Computed values

Au4CuGaAs (space group P4/mmm) by DFT-r2SCAN (remark: doubtful: the k-mesh, or the interpolation on it, may be too coarse) => lattice constant a 4.197 Å, lattice constant c 6.988 Å
LiZn₂GaS₄ (space group I-42m), under 5 GPa by DFT-r2SCAN => lattice constant a 5.325 Å, lattice constant c 10.37 Å, density 3.792 g/cm³, mean distance to the nearest neighbour 2.268 Å, shortest distance from S to its first shell of neighbours 2.250 Å, longest distance from S to its first shell of neighbours 2.308 Å
ordered BCl₀.₅Br₂.₅ (space group Pm), under 4 GPa by HSE06+D3 => lattice constant a 5.971 Å, lattice constant b 6.182 Å, lattice constant c 5.997 Å, density 3.945 g/cm³, mean distance to the nearest neighbour 1.841 Å, shortest distance from Cl to its first shell of neighbours 1.721 Å
Ti₆O (space group P-31m), under uniaxial strain of +2% in the [11-20] direction by DFT-r2SCAN => lattice constant a 5.096 Å, lattice constant c 4.712 Å, density 4.685 g/cm³, mean distance to the nearest neighbour 2.090 Å, shortest distance from Ti to its first shell of neighbours 2.081 Å, longest distance from Ti to its first shell of neighbours 2.111 Å; vs experimental value: unstrained Ti6O (P-31m): a = 5.13, c = 4.74 Å (diffraction)
In₃GaAl₂N₆ (space group P3m1) by DFT-HSE06 => lattice constant a 3.325 Å, lattice constant c 16.34 Å, density 5.862 g/cm³, mean distance to the nearest neighbour 1.974 Å
Zn2SSe (space group R3m), +1% biaxial strain in the (0001) plane by DFT-r2SCAN => lattice constant a 3.946 Å, lattice constant c 19.04 Å, density 4.692 g/cm³, mean distance to the nearest neighbour 2.370 Å, shortest distance from S to its first shell of neighbours 2.331 Å, longest distance from S to its first shell of neighbours 2.383 Å
Pt₄Pd₃Al (space group I4/mmm) by DFT-r2SCAN => lattice constant a 3.905 Å, lattice constant c 15.58 Å, density 15.76 g/cm³, mean distance to the nearest neighbour 2.722 Å
Ga₃P₂Sb (space group P3m1) by DFT-r2SCAN => lattice constant a 4.014 Å, lattice constant c 9.872 Å, density 4.737 g/cm³, mean distance to the nearest neighbour 2.402 Å
beta-tellurium(VI) oxide, under 8 GPa by DFT-r2SCAN => lattice constant a 4.789 Å, lattice constant c 13.01 Å, density 6.770 g/cm³, mean distance to the nearest neighbour 1.900 Å, shortest distance from Te to its first shell of neighbours 1.900 Å, longest distance from Te to its first shell of neighbours 1.900 Å; vs experimental value: TeO3 (R-3c) at ambient pressure: a = 4.908, c = 13.061 Å (diffraction), density 5.08 g/cm³ (288 to 298 K)
CaPdAl₆ (space group P4/mmm), under biaxial strain of -0.8% in the (001) plane by DFT-r2SCAN => lattice constant a 4.201 Å, lattice constant c 8.683 Å, density 3.342 g/cm³, mean distance to the nearest neighbour 2.637 Å, shortest distance from Pd to its first shell of neighbours 2.553 Å, longest distance from Pd to its first shell of neighbours 2.553 Å
Rh₂In₃ (space group P-3m1), under 4 GPa by DFT-r2SCAN => lattice constant a 4.442 Å, lattice constant c 5.449 Å, density 9.815 g/cm³, mean distance to the nearest neighbour 2.696 Å, shortest distance from Rh to its first shell of neighbours 2.693 Å, longest distance from Rh to its first shell of neighbours 3.045 Å
LaLu₂Cu (space group P4mm) by DFT-r2SCAN => lattice constant a 3.491 Å, lattice constant c 8.746 Å, density 8.605 g/cm³, mean distance to the nearest neighbour 3.102 Å, mean distance from Cu to its 4 nearest neighbours 2.841 Å
Ga₂AlNP₂ (space group I-4m2) by DFT-r2SCAN => lattice constant a 3.648 Å, lattice constant c 15.36 Å, density 3.938 g/cm³, mean distance to the nearest neighbour 2.195 Å, shortest distance from P to its first shell of neighbours 2.313 Å, longest distance from P to its first shell of neighbours 2.317 Å
Si₃CSn₂ (space group Imm2), under biaxial strain of +1.5% in the (100) plane by DFT-r2SCAN => lattice constant a 3.758 Å, lattice constant b 3.972 Å, lattice constant c 16.90 Å, density 4.393 g/cm³, mean distance to the nearest neighbour 2.328 Å, shortest distance from C to its first shell of neighbours 2.099 Å
CaZn₂GaAl (space group C2) by DFT-r2SCAN => lattice constant a 5.829 Å, lattice constant b 11.10 Å, lattice constant c 4.104 Å, density 4.710 g/cm³, mean distance to the nearest neighbour 2.644 Å, mean distance from Zn to its 5 nearest neighbours 2.594 Å
MgYAl (space group P6₃/mmc) by DFT-r2SCAN => lattice constant a 4.789 Å, lattice constant c 7.112 Å, density 3.296 g/cm³, mean distance to the nearest neighbour 2.939 Å
Ca₂SnSe₃ (space group P-3m1) by DFT-r2SCAN => lattice constant a 4.225 Å, lattice constant c 10.44 Å, density 4.482 g/cm³, mean distance to the nearest neighbour 2.986 Å
GaB₃Sb₂As₂ (space group Cm), under uniaxial strain of +1% in the [010] direction by DFT-r2SCAN => lattice constant a 12.21 Å, lattice constant b 3.719 Å, lattice constant c 6.497 Å, density 5.661 g/cm³, mean distance to the nearest neighbour 2.196 Å, shortest distance from B to its first shell of neighbours 2.104 Å
Al6P2As3Sb (space group P3m1) by DFT-r2SCAN => lattice constant a 4.013 Å, lattice constant c 19.86 Å, density 3.420 g/cm³, mean distance to the nearest neighbour 2.438 Å
Rb₄Au₄Se₂TeS (space group Imm2), under 4 GPa by DFT-r2SCAN => lattice constant a 6.440 Å, lattice constant b 12.81 Å, lattice constant c 8.220 Å, density 7.085 g/cm³, mean distance to the nearest neighbour 2.698 Å, shortest distance from Te to its first shell of neighbours 2.572 Å
Sc₂HfInC (space group P4/mmm), under uniaxial strain of +1.5% in the [110] direction by DFT-r2SCAN => lattice constant a 4.550 Å, lattice constant c 4.503 Å, density 7.042 g/cm³, mean distance to the nearest neighbour 2.448 Å, shortest distance from In to its first shell of neighbours 3.188 Å, longest distance from In to its first shell of neighbours 3.246 Å
diamond cubic elemental silicon (space group Fd-3m) by DFT-r2SCAN => lattice constant a 5.444 Å, density 2.312 g/cm³, mean distance to the nearest neighbour 2.357 Å, mean distance from Si to its 4 nearest neighbours 2.357 Å; vs experimental value: a = 5.43 Å (face-centred cubic), density 2.33 g/cm³ (diamond type)
1T-hafnium(IV) selenide, under uniaxial strain of -0.5% in the [0001] direction by r²SCAN+D3(BJ) => lattice constant a 3.745 Å, lattice constant c 6.168 Å, density 7.458 g/cm³, mean distance to the nearest neighbour 2.662 Å, shortest distance from Hf to its first shell of neighbours 2.662 Å, longest distance from Hf to its first shell of neighbours 2.662 Å; vs experimental value: unstrained HfSe2 (1T, P-3m1): a = 3.74, c = 6.14 Å; unstrained HfSe2 (P-3m1): density 7.46 g/cm³
Zr3GeO8 (space group I-42m), +1% biaxial strain in the (110) plane by DFT-r2SCAN => lattice constant a 5.021 Å, lattice constant c 10.60 Å, density 5.897 g/cm³, mean distance to the nearest neighbour 1.947 Å, shortest distance from Ge to its first shell of neighbours 1.774 Å, longest distance from Ge to its first shell of neighbours 1.783 Å; vs experimental value: unstrained Zr3GeO8 (I-42m): a = 5.005, c = 10.452 Å (diffraction)
CaInSCl (space group R3m) by r²SCAN+rVV10 => lattice constant a 3.977 Å, lattice constant c 24.26 Å, density 3.334 g/cm³, mean distance to the nearest neighbour 2.797 Å, mean distance from Cl to its 3 nearest neighbours 2.742 Å
B2AsSb (space group R3m), -1.5% uniaxial strain along [1-100] by DFT-r2SCAN => lattice constant a 3.521 Å, lattice constant c 17.48 Å, density 5.742 g/cm³, mean distance to the nearest neighbour 2.111 Å, shortest distance from As to its first shell of neighbours 2.057 Å, longest distance from As to its first shell of neighbours 2.154 Å
SrO₃ (space group Aea2), under 15 GPa by DFT-r2SCAN => lattice constant a 5.277 Å, lattice constant b 6.561 Å, lattice constant c 5.581 Å, density 4.662 g/cm³, mean distance to the nearest neighbour 1.678 Å, shortest distance from Sr to its first shell of neighbours 2.409 Å
PdGaTe₄ (space group P-1) by DFT-PBEsol => lattice constant a 4.078 Å, lattice constant b 6.596 Å, lattice constant c 6.622 Å, density 7.647 g/cm³, mean distance to the nearest neighbour 2.715 Å, mean distance from Ga to its 6 nearest neighbours 2.802 Å
HfTiN₂O (space group I4mm) by DFT-r2SCAN => lattice constant a 3.882 Å, lattice constant c 10.40 Å, density 5.726 g/cm³, mean distance to the nearest neighbour 1.926 Å, shortest distance from O to its first shell of neighbours 1.783 Å, longest distance from O to its first shell of neighbours 1.967 Å
MgBe₂SeS₂ (space group Cc), under uniaxial strain of -2.4% in the [001] direction by DFT-HSE06 => lattice constant a 6.297 Å, lattice constant b 11.31 Å, lattice constant c 6.188 Å, density 2.926 g/cm³, mean distance to the nearest neighbour 2.166 Å, shortest distance from Mg to its first shell of neighbours 2.397 Å
TiNbAl6 (space group P4/mmm) by DFT-r2SCAN => lattice constant a 3.825 Å, lattice constant c 8.593 Å, density 3.999 g/cm³, mean distance to the nearest neighbour 2.704 Å
Ta₅Pt (space group C2/m) by DFT-r2SCAN => lattice constant a 10.25 Å, lattice constant b 3.372 Å, lattice constant c 6.401 Å, density 17.44 g/cm³, mean distance to the nearest neighbour 2.820 Å, β of the conventional cell 108.8 °